r2SCAN+D3(BJ) gives Hf3Te2 (space group I4/mmm, No. 139) ((001)-plane biaxial strain: +1.5%, cell clamped out of plane) (remark: without LO-TO splitting) a highest Γ-point phonon frequency of 177 cm⁻¹.

PET-OMat-S (machine-learned potential) predicts that Y2N (space group I41/amd) has a formation energy from the elements of -1.13 eV per atom.

optB88-vdW predicts that Mg3Ge2CN6 (space group C2/m, No. 12) (remark: doubtful: it includes the strain energy of another functional's geometry) has an excess enthalpy over a mechanical mixture of R-3m MgCN2 and R-3m MgGeN2 of 294.8 meV atom⁻¹.

HSE06 predicts that Ag2CO3 (space group P21/m, No. 11) (+2.25% [001]/[010] shear strain) has a theoretical energy band gap of 2.06 eV. Measurements on Ag2CO3 (P21/m) find an optical gap of 2.36 eV (from a Tauc plot for an indirect gap, at an unstated temperature, by diffuse reflectance, on a powder).

HSE06+D3(BJ) gives InGeTe3 (space group P-31m, No. 162) a formation energy from the elements of -0.24 eV per atom.

HSE06 predicts that Ca2CuO3 (space group Immm, No. 71) (-1% uniaxial deformation along [100]) has a lowest optical phonon frequency at Γ (imaginary shown as negative) of 161.7 cm⁻¹.

r²SCAN gives Sr2SnO2SeS (space group Cm, No. 8) a conduction-band effective mass of 0.33 m_e.

r²SCAN gives BaSrCa2N8 (space group P2, No. 3) a density of electronic states g(E) within roughly 0.4 eV on either side of the Fermi level of 0.461 states/eV per atom, a highest Γ-point phonon frequency of the simulation cell of 1605 cm⁻¹ and an excess enthalpy over a mechanical mixture of C2 SrCaN4 and C2 BaCaN4 of 7.476 meV atom⁻¹.

HSE06 gives ilmenite-type MnNiO3 ((0001)-plane biaxial strain: -3%, cell clamped out of plane) a total magnetic moment per atom of 0.20 Bohr magnetons per atom. Experiment gives unstrained MnNiO3 (R-3) a saturation moment per atom of 0.088 μB (298 K, room temperature, not ground state).

PBEsol predicts that Hf3Zn2CdGa6 (space group C2/m, No. 12) has a longitudinal wave velocity of the polycrystalline aggregate of 4.432 km/s, a speed of sound (shear waves, polycrystal) of 2.525 km/s and a Debye temperature Θ_D from the average sound velocity of 328.1 K.

r²SCAN gives CaZnLaAg (space group P4mm, No. 99) (remark: doubtful) an average v_F of 3.335 10⁵ m/s.

LDA gives InAlCl6 (space group C2) (+1% biaxial strain in the (001) plane, other dimensions held) a theoretical energy band gap of 3.50 eV.

PET-OMat-S (machine-learned potential) predicts that SnGe (space group R-3m, No. 166) (-2% biaxial strain parallel to (0001)) has an average volume per atom of 29.6 Å3/atom.

PBEsol gives LaPtNiSn (space group R3m) a density of electronic states g(E) within roughly 0.2 eV on either side of the Fermi level of 0.608 states/eV per atom, an average v_F of 4.577 10⁵ m/s, a G_H of 32.74 GPa, a polycrystalline Young's modulus (Hill) of 87.98 GPa, an elastic stiffness coefficient c11 of 165.3 GPa and an elastic stiffness coefficient c12 of 87.68 GPa.

HSE06 gives BeZn4S3Te2 (space group R3m, No. 160) (-1% biaxial strain parallel to (10-10)) (remark: without LO-TO splitting) a highest Γ-point phonon frequency of 528 cm⁻¹.

r²SCAN predicts that Ac2NOCl (space group I-4m2, No. 119) has a highest Γ-point phonon frequency of the simulation cell of 579.4 cm⁻¹.

HSE06 predicts that Ba3FeBi2O9 (space group P-3m1, No. 164) (P = 1.5 GPa) has a theoretical energy band gap of 0.00 eV.

r²SCAN predicts that MgPd3Pt2 (space group P-3m1) (on the lattice of MgPd3Ag2) has a lowest optical phonon frequency at Γ (imaginary shown as negative) of 71.22 cm⁻¹.

r²SCAN predicts that B19 VPt (space group Pmma, No. 51) (-0.8% uniaxial deformation along [010]) (remark: without LO-TO splitting) has a highest Γ-point phonon frequency of 257 cm⁻¹.

PBEsol gives Zr6Ta3Ir2Rh (space group Cmmm, No. 65) (+2.25% biaxial strain parallel to (100)) a longest center-to-vertex distance in the Ta coordination polyhedron of 3.487 Å and a strain component in the direction normal to (100) of -2.195 %.

AM05 gives MgHfNi2 (space group Fm-3m, No. 225) a density of electronic states g(E) within roughly 0.2 eV on either side of the Fermi level of 0.658 states/eV per atom, an average v_F of 5.149 10⁵ m/s, a G_H of 58.69 GPa, a polycrystalline Young's modulus (Hill) of 154.1 GPa, an elastic stiffness coefficient c11 of 193.7 GPa and an elastic stiffness coefficient c12 of 108.5 GPa.

PBEsol+DMFT gives TaIrRhZn (space group Imm2, No. 44) a max. long-lived d moment (PM state) of 0.032 μB, a maximum instantaneous local moment of a d shell of 1.188 μB and a m*/m_band of 1.029.

PBEsol predicts that Ru2Cu (space group P-6m2) (on the lattice of Ru2Rh) has a lowest optical phonon frequency at Γ (imaginary shown as negative) of 58.86 cm⁻¹.

HSE03 predicts that YScSn2 (space group Pm, No. 6) has a theoretical energy band gap of 0.00 eV.